{"compound": "Cu4Mg2SiGeS6Se2", "space_group": "Cm", "method": "r2SCAN", "mean atomic volume [Å^3/atom]": 19.7}
{"compound": "CdAl4SbAs3Se", "space_group": "Pm", "system": "+1.5% biaxial strain in the (100) plane", "method": "r2SCAN", "mean atomic volume [Å^3/atom]": 25.7}
{"compound": "Mo7Mn", "space_group": "P4/mmm", "system": "biaxially strained by +1.6% in the (100) plane", "method": "PBEsol", "mean atomic volume [Å^3/atom]": 15.1}
{"compound": "Hf2SiGe3", "space_group": "C2", "method": "PBEsol", "mean atomic volume [Å^3/atom]": 16.9}
{"compound": "Sn4Cu2Pd", "space_group": "R-3m", "method": "PET-OMat-S (machine-learned potential)", "mean atomic volume [Å^3/atom]": 21.0}
{"compound": "H2MnO2", "space_group": "C2/m", "system": "biaxially strained by -3% in the (001) plane", "method": "vdW-DF-C09", "mean atomic volume [Å^3/atom]": 8.0, "experimental value": "unstrained H2MnO2 (P-3m1): volume 8.20 Å³/atom (300 K, diffraction)"}
{"compound": "MnZn4Se4Te", "space_group": "I-4", "method": "PET-OMat-S (machine-learned potential)", "mean atomic volume [Å^3/atom]": 25.1}
{"compound": "Pb2BaTe3", "space_group": "P-3m1", "system": "biaxially strained by +1% in the (0001) plane", "method": "rMS-RPBEl", "mean atomic volume [Å^3/atom]": 38.5}
{"compound": "NiAs-type BaO", "space_group": "P63/mmc", "system": "at 8 GPa", "method": "rigid-ion Morse (force field)", "mean atomic volume [Å^3/atom]": 18.7}
{"compound": "C7H6ClN3O4S2", "space_group": "P1", "method": "rVV10", "remark": "doubtful: the cell isn't fully relaxed", "mean atomic volume [Å^3/atom]": 11.3, "experimental value": "volume 11.34 Å³/atom (130 K, diffraction)"}
{"compound": "CdZnMg2O4", "space_group": "C2/m", "method": "SevenNet-0 (machine-learned potential)", "mean atomic volume [Å^3/atom]": 10.8}
{"compound": "Al4N3Sb", "space_group": "P-4m2", "method": "r2SCAN", "mean atomic volume [Å^3/atom]": 14.3}
{"compound": "Tl4MnSnF12", "space_group": "R-3m", "system": "at 6 GPa", "method": "vdW-DF-cx", "mean atomic volume [Å^3/atom]": 14.5}
{"compound": "Re3Se4Te2", "space_group": "P3m1", "system": "at 3 GPa", "method": "rev-vdW-DF2", "mean atomic volume [Å^3/atom]": 20.7}
{"compound": "Pd4La2As3Sb", "space_group": "P-4m2", "method": "N12", "mean atomic volume [Å^3/atom]": 19.7}
{"compound": "monoclinic benzene (C6H6)", "system": "biaxially strained by -3% in the (001) plane", "method": "r²SCAN+D3(BJ)", "mean atomic volume [Å^3/atom]": 8.9, "experimental value": "unstrained C6H6 (P21/c): volume 8.51 Å³/atom (296 K, diffraction)"}